Computed values

Task: estimate the DFT-r2SCAN result for hexagonal Al$_{3}$PdNi$_{2}$Zr$_{3}$ [P$\bar{6}$2m].
Answer: average volume per atom 16.5 Å^3/atom

Q: What does DFT-r2SCAN give for ThNiSi2 [Cmcm]?
A: The average volume per atom is 17.3 Å^3/atom.

Task: estimate the DFT-r2SCAN result for orthorhombic NiCo$_{2}$W [Ama2].
Answer: average volume per atom 11.5 Å^3/atom

Task: estimate the DFT-r2SCAN result for cubic SnPtPrLi [F$\bar{4}$3m].
Answer: average volume per atom 20.3 Å^3/atom

Q: What does r2SCAN+rVV10 give for rhombohedral ScTeI [R3m]?
A: The average volume per atom is 33.8 Å^3/atom.

Task: estimate the r2SCAN+rVV10 result for BiC6F3 [P-1].
Answer: average volume per atom 11.2 Å^3/atom

Task: estimate the DFT-r2SCAN result for orthorhombic CrNdO$_{3}$.
Answer: average volume per atom 11.5 Å^3/atom
When CrNdO3 (Pnma) is measured, the volume is 11.33 Å³/atom (diffraction).

Q: What does DFT-r2SCAN give for cubic Pd$_{3}$GdTe$_{4}$ [Pm$\bar{3}$n]?
A: The average volume per atom is 26.3 Å^3/atom.

Q: What does r2SCAN+rVV10 give for orthorhombic InYBa$_{2}$Te$_{5}$ [Cmc2$_{1}$]?
A: The average volume per atom is 36.2 Å^3/atom.
Experiment gives InYBa2Te5 (Cmc21) a volume of 35.49 Å³/atom (153 K, diffraction).

Task: estimate the DFT-r2SCAN result for orthorhombic PbInYbLi [Pmmm] (treated as non-magnetic).
Answer: average volume per atom 24.7 Å^3/atom

Task: estimate the DFT-r2SCAN result for orthorhombic FeLi$_{2}$N$_{2}$ [Ibam].
Answer: average volume per atom 10.1 Å^3/atom

Q: What does r2SCAN+D4 give for telluronevskite (Bi$_{3}$TeSe$_{2}$)?
A: The average volume per atom is 32.0 Å^3/atom.